formula; space group; system; theory; remark; result; experimental value
RbPrSe2; R-3m; +0.8% biaxial strain in the (10-10) plane; MACE-MPA-0 (machine-learned potential); -; mean atomic volume 34.3 Å3/atom; unstrained RbPrSe2 (R-3m): volume 32.34 Å³/atom (153 K, diffraction)
AlTaNi2; P4/mmm; -; SevenNet-l3i5 (machine-learned potential); -; "isotropic shear modulus μ (Hill approximation) 43.87 GPa; isotropic Young's modulus in the Voigt–Reuss–Hill (VRH) scheme 121.7 GPa; C11 229.1 GPa; C12 171.5 GPa; C13 160.9 GPa; C33 191.0 GPa"; -
Ga5Al3P8; Amm2; -1% uniaxial strain along [001]; r2SCAN; -; "E_strained − E_unstrained 0.674 meV atom⁻¹; tension-positive uniaxial stress -1.000 GPa"; -
Sn3Cd3Se2Te4; Cm; -; rev-vdW-DF2; -; mean atomic volume 28.5 Å3/atom; -
Mg2ScAg; I4/mmm; -; r2SCAN; -; mean atomic volume 20.6 Å3/atom; -
In5AlN6; Pm; -; vdW-DF; doubtful: it includes the strain energy of another functional's geometry; enthalpy of formation -0.21 eV/atom; -
C27H20OS2; P-1; -; LDA; doubtful: it includes the strain energy of another functional's geometry; enthalpy of formation -0.02 eV/atom; -
CSe2; P6_3/mmc; -; vdW-DF-C09; doubtful: it includes the strain energy of another functional's geometry; enthalpy of formation 1.53 eV/atom; -